First-principles data

Cu3Ni3Sn2 (Fmmm), (100) biaxial strain, ε = +1.5% by r²SCAN => lattice constant a 7.150 Å, cell parameter along the b axis 7.605 Å, unit cell dimension c 7.824 Å, crystal density 9.431 g/cc, mean distance to the closest neighbouring atom 2.610 Å, min. Cu–1NN distance 2.610 Å
Fe5Ga (Cmmm) by N12 => formation energy -0.1 eV/atom
CdPb2S3 (Immm), (001) biaxial strain, ε = +4.5% by GGA-PBEsol => lowest zone-center optical phonon frequency (negative if imaginary) -88.59 1/cm
GaIn4P3Sb2 (R3m), (11-20) biaxial strain, ε = -0.8% by GGA-PBEsol => strain-induced change in total energy 1.110 meV atom⁻¹, average in-plane stress (tensile positive) -0.836 GPa
CuMo2Ti3 (P4/mmm) by HSE06 => formation energy 0.0 eV/atom
AgNO3 (R-3c) by PBEsol+D3(BJ) => ΔE (vs. R3c phase) 0.160 meV atom⁻¹
yttrium borate (P2_1/m), in the unit cell of LaBO3 by HSE06+BSE => binding energy E_bind of the lowest momentum-direct exciton 0.832 eV, energy of the lowest optically active exciton 5.425 eV, index of refraction n at a wavelength of 589 nm accounting for electron-hole attraction 1.932
Ca2O6PbZr (R3) by GGA-PBEsol => mean atomic volume 14 Å³/atom
AlPt6Ti (P4/mmm) by EAM (force field) => Hill shear modulus 54.03 GPa, Young's modulus (Voigt–Reuss–Hill average) 150.5 GPa, single-crystal elastic constant C11 282.7 GPa, single-crystal elastic constant C12 209.0 GPa, single-crystal elastic constant C13 208.0 GPa, single-crystal elastic constant C33 283.9 GPa
NbO5V (P4/nmm) by PBEsol+U+D3(BJ)-ATM (remark: without LO-TO splitting) => highest phonon wavenumber at q = 0 (without LO–TO splitting) 930 1/cm
As2Br2SSe (Pm) by HSE06+D3 => crystal density 4.366 g/cc, mean distance to the closest neighbouring atom 2.498 Å, mean Se–neighbor distance (3 nearest neighbors) 2.548 Å, mean S–neighbor distance (3 nearest neighbors) 2.436 Å
AgBS2 (I-42d) by r²SCAN => single-crystal elastic constant C44 17.16 GPa, frequency of the highest optical mode at Γ in the computed cell 647.0 1/cm, νH 0.384, aggregate compressional wave velocity VP 5.303 km/s, aggregate shear-wave velocity VS 2.298 km/s, θD from the mean sound velocity 306.0 K
rock-salt tantalum monocarbide by HSE06 => mean atomic volume 11 Å³/atom [experiment: volume 11.04 Å³/atom (diffraction)]
Pb4Se4SnTe (R3m) by LDA => mean atomic volume 28 Å³/atom
Lu2MgO6Si (I4/m) by GGA-PBEsol => lowest zone-center optical phonon frequency (negative if imaginary) -203.8 1/cm, one-third of the trace of the high-frequency dielectric tensor 4.356, mean long-wavelength refractive index 2.087, birefringence Δn (ne − no) 0.107
LaRb2S4Sc (P-3m1) by HSE06 => theoretical smallest direct gap 3.486 eV
AlGaP2 (R-3m), (0001) biaxial strain, ε = +3% by GGA-PBEsol (remark: without LO-TO splitting) => highest phonon wavenumber at q = 0 (without LO–TO splitting) 448 1/cm
LaAgSi (I41md), -2.4% biaxial strain in the (001) plane by r²SCAN => lattice constant a 4.220 Å, unit cell dimension c 15.57 Å, crystal density 6.586 g/cc, mean distance to the closest neighbouring atom 2.741 Å, min. La–1NN distance 3.235 Å, maximum first-shell bond length around lanthanum 3.381 Å
Mo9NbW2 (Immm) by MN15-L => theoretical band-gap energy 0.0 eV
Rh3Y2Zn (R-3m) by r²SCAN => mean density of states in a window of roughly ±0.2 eV centred on EF 0.553 states/eV per atom, directionally averaged bare plasma frequency 4.152 eV, bare in-plane plasma frequency ωp,ab 3.869 eV, c-axis Drude plasma frequency 4.666 eV, ρ × λ (directional average) 13.63 10⁻¹⁶ Ω m², bulk resistivity × MFP, basal plane 15.13 10⁻¹⁶ Ω m²
Mg2HgZn3S6 (P3m1) by SevenNet-l3i5 (machine-learned potential) => Hill shear modulus 21.15 GPa, Young's modulus (Voigt–Reuss–Hill average) 56.85 GPa, single-crystal elastic constant C11 93.67 GPa, single-crystal elastic constant C12 46.02 GPa, single-crystal elastic constant C13 40.02 GPa, single-crystal elastic constant C33 106.5 GPa
ErFe2Si2 (I4/mmm), (001) biaxial strain, ε = -1% by r²SCAN (remark: doubtful: it relaxed to a cell whose proportions differ from the given one's by over 8%) => theoretical band-gap energy 0.0 eV
PdPt (P-6m2) by GGA-PBEsol => mean density of states in a window of roughly ±0.2 eV centred on EF 2.007 states/eV per atom, average vF 2.795 10⁵ m/s, directionally averaged bare plasma frequency 6.427 eV, bare in-plane plasma frequency ωp,ab 7.086 eV, c-axis Drude plasma frequency 4.849 eV, ρ × λ (directional average) 4.778 10⁻¹⁶ Ω m²
Br3INb2O2 (P1), uniaxial [010] strain of +2% by HSE06+D3(BJ) => theoretical band-gap energy 1.7 eV
HfSe5TeTiZr (P1) by r²SCAN+D3(BJ) => lowest zone-center optical phonon frequency (negative if imaginary) 61.07 1/cm
AgPdSc (P6_3/mmc) by HSE12 => mean density of states in a window of roughly ±0.2 eV centred on EF 0.479 states/eV per atom
MgNOY (P4/mmm) by GGA-PBEsol => single-crystal elastic constant C33 353.4 GPa, single-crystal elastic constant C44 119.5 GPa, νH 0.206, aggregate compressional wave velocity VP 8.086 km/s, aggregate shear-wave velocity VS 4.921 km/s, θD from the mean sound velocity 696.8 K
zinc(II) oxide (P3m1), (0001) biaxial strain, ε = -2.4% by PET-OMat-S (machine-learned potential) => mean atomic volume 12 Å³/atom [experiment: unstrained ZnO (P63mc): volume 11.90 Å³/atom (293 K, diffraction)]
Ag2Mg2P4Sr3 (P-3m1) by AM05 => average electron effective mass 0.39 m0
Ir2SbAsSe2 (P21), -2.25% uniaxial strain along [001], other dimensions held by GGA-PBEsol => strain-induced change in total energy 9.817 meV atom⁻¹, uniaxial stress σ (positive in tension) -7.686 GPa
Ag2CaSr (Fm-3m) by PET-MAD-S 1.6 (machine-learned potential) => formation energy -0.3 eV/atom
cubic antiperovskite AuCa3N by GGA-PBEsol (remark: without LO-TO splitting) => highest phonon wavenumber at q = 0 (without LO–TO splitting) 325 1/cm